Computed values

Formula	Symmetry	Case	Functional	Remark	Net magnetic moment [μB per atom]	lab value
BaFeO₆ScSr	#216	keeping the BaSrLaFeO₆ lattice	WC	-	0.30	-
ordered MnSe$_{0.2}$Te$_{0.8}$	I$\bar{4}$m2	-	r²SCAN	not the ground state	2.50	-
V$_2$AgO$_6$	P$\bar{1}$	at 2 GPa	HSE06	doubtful: the run may have ended in a false, metastable or unconverged electronic or spin state	0.04	-
Fe$_5$Al$_3$	Cmmm	-	WC	-	0.41	-
CoNi$_5$	P$\bar{6}$2m	-	r²SCAN	-	0.90	-
PuNi$_3$	Pm$\bar{3}$m	-	r²SCAN	doubtful	1.11	-
Mo$_2$IrCo$_5$	Amm2	-	PBEsol	-	0.19	-
MnAl$_2$SnO$_6$	R3	-	LDA	-	0.50	-
Sr$_3$NiO$_4$	R$\bar{3}$c	-	HSE06	-	0.25	-
Ni$_7$Ge	Pmm2	-	r²SCAN	-	0.42	-
Fe$_{14}$CoCd	Cmmm	+2.4% biaxial strain in the (001) plane, other dimensions held	PBEsol	-	2.21	-
SbFeO3	R3c	-	GAM	not the ground state; doubtful	1.00	-
L10 NiFe	P4/mmm	+3.38% shear strain between [001] and [100]	r²SCAN	-	1.76	unstrained Fe0.5Ni0.5 (alloy, Fm-3m): saturation moment per atom = 1.65 μB (magnetisation)
Mn$_3$O	P6$_3$22	on the lattice of Mn3N	rMS-RPBEl	doubtful: the cells may be in different spin or electronic states, so their differences needn't come from the stated change	1.29	-
Co	Pm$\bar{3}$n	-	HSE06	doubtful: the run may have ended in a false, metastable or unconverged electronic or spin state	2.02	Co (phase not stated): saturation moment per atom = 1.72 μB (saturation moment)
VCo$_3$	I4/mmm	-	r²SCAN	doubtful	0.80	-
CrF$_5$	C2/m	-	HSE06+D3(BJ)	-	0.17	-
corundum-type V$_2$O$_3$	-	-	AM05	-	0.49	-
Co4PdPt3	P-6m2	on the lattice of Co4Ni3Pd	PBEsol	-	1.03	-
V3WS6	R3	on the lattice of Nb3WS6	PBEsol	-	0.30	-
Rh$_5$Ni$_2$	I4/mmm	at 2 GPa	PBEsol	-	0.10	-
Mg$_2$CrN$_3$	C2/c	-	AM05	-	0.17	-
CuSnZn2O4	Pmm2	-	WC	doubtful: the smearing may have much effect on the result	0.11	-
Ni$_2$PtMn	Pmmm	-	r²SCAN	doubtful	0.00	-
Ti$_3$V$_3$C$_4$	P3m1	-	HSE03	-	0.13	-
FeAu	Pm$\bar{3}$m	-	GAM	not the ground state	1.58	-
MnFe$_{11}$Ir$_4$	Pm$\bar{3}$m	+1.6% biaxial strain in the (001) plane, other dimensions held	OFR2	-	2.25	-
CsNiBr$_3$	P6$_3$/mmc	-	WC	-	0.40	-
NdGeSi	Cmcm	-	PBEsol	-	1.08	-
CeSi	Pnma	+1.6% uniaxial strain along [010]	PBEsol	-	0.27	unstrained CeSi (orthorhombic FeB-type, Pnma): saturation moment per atom = 0.875 μB (single crystal)
Nb$_3$Co$_4$Ag	P3m1	-	PBEsol	-	0.64	-
NaMnPO$_5$	P$\bar{1}$	-	PBEsol+U	-	0.00	-